Q: What does DFT (PBE) give for LuNi2C (P6222)?
A: The V/N is 12.6 Å3/atom.

Q: What does GFN1-xTB (tight binding) give for SnSiGe2 (P3m1, trigonal) (+3.6% uniaxial strain along [1-100])?
A: The V/N is 25.8 Å3/atom.

Experiment gives TaVO5 (Pnma) at ambient pressure a volume of 16.19 Å³/atom (diffraction).
Q: What does DFT (PBE) give for TaVO5 (Pm) (at 10 GPa)?
A: The V/N is 11.6 Å3/atom.

Task: estimate the DFT (PBEsol) result for ZrNi3Si8 (C222, orthorhombic).
Answer: V/N 13.4 Å3/atom

Q: What does DFT (r2SCAN) give for SnV4Ge5 (I-4, tetragonal)?
A: The V/N is 18.1 Å3/atom.

Q: What does DFT (LDA) give for Pd2AuIn (Fm-3m)?
A: The V/N is 15.9 Å3/atom.

Q: What does DFT (PBEsol) give for Sc2Pt8InSb (R3m, rhombohedral) (at 3 GPa)?
A: The V/N is 17.2 Å3/atom.

Task: estimate the DFT (PBE) result for CrTiHfN3 (I4mm, tetragonal).
Answer: V/N 10.2 Å3/atom

Task: estimate the PET-OMAD-S (machine-learned potential) result for AuAl (Pm-3m).
Answer: V/N 16.0 Å3/atom

Experimentally, LiMgPtSn (F-43m) has a volume of 16.36 Å³/atom (diffraction).
Q: What does PET-MAD-S 1.6 (machine-learned potential) give for LiMgPtSn (F-43m)?
A: The V/N is 16.6 Å3/atom.

Q: What does MACE-MPA-0 (machine-learned potential) give for ZnCdIn4O8 (F-43m)?
A: The V/N is 13.9 Å3/atom.

Q: What does MEAM (force field) give for CrFeNi2 (Pmmm, orthorhombic) (+1.6% biaxial strain in the (001) plane)?
A: The V/N is 11.6 Å3/atom.